First-principles data

Crystal, Symmetry, System, Functional, Remark, Result, observed
Cd12Ge17B8O58, P-4, -, DFT (PBE), -, lattice parameter a 15.159 angstrom; c-axis length 4.776 angstrom, "a = 14.928, c = 4.697 Å (293 K, diffraction)"
orthorhombic Ba2In2Se5, Pbca, -, rVV10, -, lattice parameter a 12.429 angstrom; unit-cell parameter b 13.821 angstrom; c-axis length 13.372 angstrom, "a = 12.225, b = 13.657, c = 13.182 Å (diffraction, on the paper's own axes)"
siderite (FeCO3), -, -, revPBE+D3, D3 may have made this false, volume 9.8 Å³ per atom, volume 9.76 Å³/atom (diffraction)
wurtz-stannite Cu2ZnSiS4, -, r²SCAN-relaxed geometry, B3LYP, -, computed E_gap 3.00 eV, "band gap 2.99 eV (wurtz-stannite, indirect, E perpendicular to c, extrapolated to 0 K)"
FeGa3, P42/mnm, -, hybrid DFT (HSE06), -, TD 446 K, "Debye temperature 382 K (single crystal, calorimetric, T^3 term of heat capacity below 3 K)"
stephanite (Ag5SbS4), -, -, DFT (r2SCAN), -, formation energy per atom -0.18 eV/atom, -
magnetoplumbite-type BaFe12O19, -, -, r2SCANh, -, volume 10.8 Å³ per atom, volume 10.75 Å³/atom (diffraction)
hexagonal La2O3, -, -, DFT (r2SCAN), -, bulk modulus 122 GPa, bulk modulus 113 GPa (A-type hexagonal)